Simulation summary

According to r2SCAN+rVV10, LiCrTe2 (No. 164) has a mass per unit volume of 5.65 g/cm3, an energy relative to the most stable decomposition products of -20 meV per atom and a cohesive energy of 3.34 eV atom⁻¹. At the r2SCAN+rVV10 level, K3Sc3Zr2O10 (No. 40) shows a computed minimum direct energy gap of 4.76 eV. At the r2SCAN+rVV10 level, FeCrO3 (No. 62) shows a computed minimum direct energy gap of 1.53 eV. As measured, FeCrO3 (alloy, R-3c) has a band gap of 1.67 eV (diffuse reflectance at room temperature). According to r2SCAN+rVV10, NiCoFe2Se8 (No. 2) has an E_f of -0.33 eV atom⁻¹. At the the Hubbard-I limit (on PBEsol, with multiplets scaled to measurement) level, La2EuO3I3 (No. 59) shows a valency of the lanthanide ion within Hubbard-I of 3 and a valence-band-to-4f charge-transfer energy of 2.1 eV. At the r2SCAN+rVV10 level, Tl4CdTe3 (No. 45) shows a mass per unit volume of 8.40 g/cm3. At the r2SCAN+rVV10 level, BaMgHgAs2 (No. 119) shows an E_f of -0.84 eV atom⁻¹. According to r2SCAN meta-GGA, Ba2SrSi3O9 (No. 36) has an E_f of -3.21 eV atom⁻¹. According to r2SCAN+rVV10, CaCuF4 (No. 140) has a net spin moment of 0.00 μB per atom. At the r2SCAN+rVV10 level, ZrMoI7 (C2/m) shows an E_f of -0.74 eV atom⁻¹. At the r2SCAN meta-GGA level, Ba5PdZn2 (No. 69) shows a mass per unit volume of 4.87 g/cm3 and a cohesive energy of 2.38 eV atom⁻¹. According to r2SCAN meta-GGA, SrTiO3 (No. 160) has a mass per unit volume of 5.09 g/cm3 and a cohesive energy of 6.45 eV atom⁻¹. Experimentally, SrTiO3 (perovskite, cubic, Pm-3m) has a density of 5.116 g/cm³ (298 K, X-ray). According to HSE06 hybrid DFT, CsAg3Te2 (No. 12) has a computed energy band gap of 1.07 eV. At the r2SCAN+U level, NaCrTi2O6 (No. 65) shows a net spin moment of 0.00 μB per atom. At the r2SCAN meta-GGA level, LiZnBO3 (No. 9) shows a computed energy band gap of 4.29 eV. According to HSE06 hybrid DFT, KBa3SnSb (No. 160) has a computed minimum direct energy gap of 0.84 eV.